HSE run on (010)-oriented beta-RbSiH3 surface, t_film = 13.4 Å finished: ionization energy = 4.40 eV
GGA-PBEsol run on AgAlS2 (Pna21), (100) surface, 13.2 Å film finished: ionization energy = 5.99 eV
LDA run on Cs2MoO2S2 (C2/c), (001) surface, 8.7 Å film finished: ionization energy = 5.51 eV
HSE run on (001)-oriented Mg2GeO4 surface (No. 70), t_film = 10.8 Å finished: ionization energy = 7.81 eV
HSE run on (010)-oriented γ-CsPbI3 surface (No. 62), t_film = 9.5 Å finished: ionization energy = 6.23 eV; vs experiment: CsPbI3 (orthorhombic perovskite, Pnma): ionisation energy 6.25 eV (film, UPS with fitted band onset)
HSE03 run on CdI2, Hg replacing Cd in a sheet, 1 out of 12 finished: ionization energy = 6.87 eV
HSE run on (010)-oriented ordered Mg0.5Cd0.5S surface (No. 26), t_film = 14.1 Å finished: ionization energy = 7.00 eV
HSE run on GeSiS3 (No. 14), 2D form, 2L finished: ionization energy = 6.35 eV
HSE12 run on (010)-oriented CsCNSe surface (No. 62), t_film = 12.7 Å finished: ionization energy = 5.94 eV
r2SCAN+D3(BJ) run on (100)-oriented BaZnO2 surface (No. 33), t_film = 6.3 Å finished: ionization energy = 3.38 eV
r²SCAN run on (101)-oriented MgLa2P2 surface (No. 127), t_film = 10.6 Å finished: ionization energy = 3.05 eV
HSE run on CaLaAsSe (R3m), (11-20) surface, 8.6 Å film finished: ionization energy = 4.23 eV
HISS run on (010)-oriented ZnSnPSb surface (No. 9), t_film = 12.7 Å finished: ionization energy = 5.35 eV
HSE run on SbSeCl, N replacing Se in a sheet, 1 out of 10 (remark: doubtful) finished: ionization energy = 6.47 eV
r2SCAN+SOC run on LaYAsSb (R3m), (11-20) surface, 6.5 Å film finished: ionization energy = 3.69 eV
PBE0@PBE run on wolframite-type MgWO4 (P2/c), (001) surface, 7.4 Å film finished: ionization energy = 8.51 eV
rev-vdW-DF2 run on (11-20)-oriented RbLi2YCl6 surface (No. 148), t_film = 13.0 Å finished: ionization energy = 7.38 eV
r2SCAN+rVV10 run on ZrSnS2Se2 (No. 12), 2D form, 3L finished: ionization energy = 6.50 eV
BEEF-vdW run on BaAgSF (P4/nmm), (100) surface, 12.6 Å film finished: ionization energy = 4.27 eV
optB88-vdW run on Ge2SnF8 (C2/m), sheet, 1 layer finished: ionization energy = 7.37 eV
HSE run on LuPO4 (I41/a), (001) surface, 13.7 Å film finished: ionization energy = 8.44 eV
HSE run on (110)-oriented Cs2RbAsF6 surface (No. 225), t_film = 6.6 Å finished: ionization energy = 6.06 eV
r2SCAN+D3(BJ) run on HfSnS4 (C2/c), sheet, 2 layers finished: ionization energy = 7.04 eV
r2SCAN+D3(BJ) run on FeC6Sn2N6 (No. 147), 2D form, 2L finished: ionization energy = 5.58 eV